ferric oxide (R-3c, no. 167); DFT (PBE); cell volume per atom 8.8 Å³/atom; vs experiment: volume 10.06 Å³/atom (diffraction)
yttrium orthoaluminate (R-3c, no. 167), +0.5% (0001) biaxial strain; PW91; cell volume per atom 10.4 Å³/atom; vs experiment: unstrained YAlO3 (P63/mmc): volume 12.34 Å³/atom (diffraction)
Sn4S5Se3 (P3m1, no. 156), +2.4% (0001) biaxial strain; PBE+D3(BJ); cell volume per atom 24.3 Å³/atom
GaAlBi2 (P-4m2, no. 115), uniaxial strain ∥ [001]: +1%; DFT-LDA; cell volume per atom 30.8 Å³/atom
CdTeMoO6 (P-42_1m, no. 113); PBE+D3(BJ); cell volume per atom 14.2 Å³/atom; vs experiment: volume 14.07 Å³/atom (293 K, diffraction)
ZrSeTe (P3m1, no. 156); PBE+D3(BJ); cell volume per atom 26.5 Å³/atom
tetragonal BaFe2As2 (I4/mmm), -1.2% biaxial strain in the (001) plane; MACE-MPA-0 (machine-learned potential); cell volume per atom 19.5 Å³/atom; vs experiment: unstrained BaFe2As2 (I4/mmm): volume 20.43 Å³/atom (293 K, diffraction)
perovskite cesium cadmium fluoride; DFT-LDA; cell volume per atom 17.2 Å³/atom
Rh3Ag3Sb2 (P4mm); MACE-MPA-0 (machine-learned potential); cell volume per atom 17.5 Å³/atom
Zn3InScO6 (R3m, no. 160); r2SCAN meta-GGA; cell volume per atom 12.6 Å³/atom
rutile NiF2 (P42/mnm); DFT-LDA (remark: doubtful); cell volume per atom 10.0 Å³/atom; vs experiment: volume 11.12 Å³/atom (diffraction)
CdHgSe2 (R3m); PET-OMat-S (machine-learned potential); cell volume per atom 30.4 Å³/atom